DFT results

vdW-DF-C09 gives Ti3NbIrCu5 (Amm2) (P = 8 GPa) a cell volume per atom of 13 Å³ per atom.
CHGNet 0.3.0 (machine-learned potential) predicts that RbC8 (P6/mmm) (+3% biaxial strain in the (0001) plane) (remark: doubtful: it relaxed to a cell whose proportions differ from the given one's by over 8%) has a cell volume per atom of 16 Å³ per atom.
GGA-PBE gives Ga2AlN3 (R3) (ε_biax = +1.2% in the (0001) plane) a cell volume per atom of 12 Å³ per atom.
PET-OMAD-S (machine-learned potential) predicts that MgPb (R-3m) has a cell volume per atom of 25 Å³ per atom.
GGA-PBEsol gives Ga4Al2P5As (Cm) (ε_biax = -2% in the (001) plane) a cell volume per atom of 20 Å³ per atom.
Experimentally, Se (P21/c) at ambient pressure has a volume of 30.28 Å³/atom (diffraction). r²SCAN gives Se (C2/m) (P = 4.5 GPa) a cell volume per atom of 21 Å³ per atom.
GGA-PBEsol gives VTaCN (P3m1) a cell volume per atom of 10 Å³ per atom.
PET-OMAD-S (machine-learned potential) predicts that ScGaAl2N4 (P-42m) has a cell volume per atom of 12 Å³ per atom.